Simulation summary

[PBE] hexagonal CdSe(11-20) surface, 6.4-Å-thick slab: valence band maximum below the vacuum level = 5.83 eV; vs experiment: CdSe (P63mc): ionisation energy 6.6 eV (photoemission threshold)
[PBE] LaCoSi(100) surface (space group P4/nmm, no. 129), 4.1-Å-thick slab: valence band maximum below the vacuum level = 3.07 eV